{"formula": "tetragonal GeSc2Se2Te2", "sg": "I-4m2, tetragonal", "case": "biaxially strained by -0.8% in the (001) plane", "xc": "vdW-DF-cx", "calculated band gap [eV]": 0.00}
{"formula": "spinel magnesium gallium oxide", "case": "biaxially strained by -2% in the (001) plane", "lab value": "unstrained MgGa2O4 (spinel, Fd-3m): refractive index 1.88 (single crystal, at 600 nm, ellipsometry)", "xc": "DFT (PBEsol)", "lowest optical phonon at the zone centre (negative if imaginary) [cm⁻¹]": 127.2, "mean electronic relative permittivity": 3.655, "long-wavelength refractive index (mean over directions)": 1.912, "birefringence (extraordinary less ordinary index)": 0.008}
{"formula": "hexagonal SnMoS4", "sg": "P-6m2, hexagonal", "case": "+4.5% uniaxial strain parallel to [0001]", "xc": "PET-OMat-S+D3(BJ) (machine-learned potential)", "energy relative to the unstrained cell [meV/atom]": 5.011, "uniaxial stress, positive in tension [GPa]": 1.523}
{"formula": "orthorhombic SnGeTiSiO8", "sg": "Imm2, orthorhombic", "case": "in the unit cell of SnGeHfSiO8", "xc": "DFT (PBEsol)", "calculated smallest direct gap [eV]": 1.721}
{"formula": "tetragonal AgCu", "sg": "P4/mmm, tetragonal", "xc": "DFT-LDA", "density of states within about 0.2 eV of the Fermi level [states/eV per atom]": 0.278, "mean Fermi velocity [10⁵ m/s]": 10.18}
{"formula": "polar orthorhombic hafnium(IV) oxide", "sg": "Pca21, orthorhombic", "case": "+2% uniaxial strain parallel to [100]", "xc": "DFT (PBEsol)", "remark": "doubtful", "mean electron mass [electron masses]": 1.51}
{"formula": "orthorhombic Al4HfTiO10", "sg": "Amm2, orthorhombic", "case": "biaxially strained by +2.4% in the (001) plane", "xc": "MACE-MPA-0+D3(BJ) (machine-learned potential)", "volume [Å³ per atom]": 11.0}
{"formula": "triclinic Al2TaNbN4O2", "sg": "P1, triclinic", "case": "biaxially strained by -2% in the (001) plane", "xc": "SevenNet-l3i5+D3(BJ) (machine-learned potential)", "energy relative to the unstrained cell [meV/atom]": 5.196, "mean in-plane stress, positive in tension [GPa]": -2.435}
{"formula": "KSrVO4", "sg": "Pnma", "case": "-1.5% biaxial strain in the (100) plane", "lab value": "unstrained KSrVO4 (Pnma): volume 15.30 Å³/atom (diffraction)", "xc": "DFT (PBE)", "volume [Å³ per atom]": 15.7}
{"formula": "orthorhombic HfTiGe2Si2", "sg": "F222, orthorhombic", "case": "+2.4% (001) biaxial strain, out-of-plane dimension fixed", "xc": "DFT (PBEsol)", "density of states within about 0.2 eV of the Fermi level [states/eV per atom]": 0.355, "energy relative to the unstrained cell [meV/atom]": 15.94, "mean in-plane stress, positive in tension [GPa]": 6.365}
{"formula": "monoclinic diarsenic tritelluride", "sg": "C2/m, monoclinic", "case": "+1.6% uniaxial strain parallel to [100]", "xc": "r²SCAN+rVV10", "energy relative to the unstrained cell [meV/atom]": 0.782, "uniaxial stress, positive in tension [GPa]": 0.513}
{"formula": "rhombohedral TaCrC2", "sg": "R-3m, rhombohedral", "xc": "rSCAN", "net moment [μB per atom]": 0.55}